Computed values

Compound & Symmetry & System & Functional & Result & observed \\
\hline
cubic Na₂MoO₄ & - & (111) plane strained biaxially by +0.75% & DFT (PBE) & lowest zone-center optical phonon frequency (negative if imaginary) 106.0 1/cm; ε∞ (isotropic average) 2.849; isotropically averaged refractive index n(λ → ∞) 1.688; extraordinary minus ordinary refractive index 0.000 & unstrained Na2MoO4 (Fd-3m): refractive index = 1.714 (powder, at 589 nm, grain immersion) \\
ZrGeO₄ & Pmma & - & rigid-ion Morse (force field) & lowest zone-center optical phonon frequency (negative if imaginary) 60.57 1/cm & - \\